DFT results

formula & symmetry & system & method & remark & result & experiment \\
\hline
Co₃Ni₂ & P4/mmm & ε_biax = +0.75% in the (110) plane & HSE03 & - & density of states N(E) averaged over approximately EF ± 0.2 eV 0.456 states/eV per atom; spin polarization around the Fermi energy -53.30 %; maximum site-projected spin moment 2.121 Bohr magnetons & - \\
Gd2S3-type O₃Y₂ & - & - & GGA-PBEsol & - & calculated band gap 2.65 eV & O3Y2 (cubic, Ia-3): band gap 5.6 eV \\
tetragonal PdS & - & -1.2% [100] uniaxial strain & r²SCAN & - & E_strained − E_unstrained 0.885 meV per atom; uniaxial stress σ (positive in tension) -1.324 GPa & - \\
C₂H₄N₂Te₂ & P2₁/c & - & rVV10 & - & V/N 15.9 Å³ per atom & - \\
AgCd₂Cu₃S₄Si₂Te₄ & C2 & - & HSE & - & calculated band gap 1.11 eV & - \\
AlGaNAs & Pmm2 & Pmm2 order with 67% unlike pairs & r²SCAN & - & V/N 16.1 Å³ per atom & - \\
Mn₃Ni₄Pd & I4/mmm & - & SevenNet-0 (machine-learned potential) & doubtful: it relaxed to a cell whose proportions differ from the given one's by over 8%; without LO-TO splitting & highest-frequency Γ mode without LO–TO splitting 271 cm-1 & - \\
Cs₂O₄U & Cmmm & - & GGA-PBEsol & - & heat of formation -2.63 eV/atom & Cs2O4U (I4/mmm): formation enthalpy -2.859 eV/atom (298.15 K) \\
La2Ni2SnSiAs2 & P4mm & - & GGA-PBEsol & - & bulk modulus B 79 GPa & - \\
In2Ga4Te3S3 & Cm & +2.25% shear strain between [010] and [001] & rev-vdW-DF2 & - & E_strained − E_unstrained 0.424 meV per atom; tangential stress 0.221 GPa & - \\
Cs₃O₄V & Imm2 & lattice fixed to that of Cs₃TaO₄ & DD-r²SCANH & - & calculated band gap 6.31 eV & - \\
Cr₄Ta₅ & I4/mmm & ε_biax = -1% in the (110) plane & GGA-PBEsol & - & V/N 14.7 Å³ per atom & - \\
Ge₂N₈Si₃Zr & Cc & - & HSE & doubtful & electron effective mass m* 0.93 m_e & - \\
Pd₄V₅W₃ & I4mm & I4mm site ordering, fraction of unlike pairs = 67% & optB88-vdW & - & density of states N(E) averaged over approximately EF ± 0.4 eV 0.856 states/eV per atom & - \\
NbNi₃ & Pmmn & [010]–[100] shear strain: +1.5% & HSE & - & density of states N(E) averaged over approximately EF ± 0.2 eV 0.401 states/eV per atom; E_strained − E_unstrained 0.316 meV per atom; tangential stress 0.585 GPa & - \\
AgInSn₂Te₄ & Imma & Imma site ordering, fraction of unlike pairs = 46% & PET-OMAD-S (machine-learned potential) & - & heat of formation -0.23 eV/atom & - \\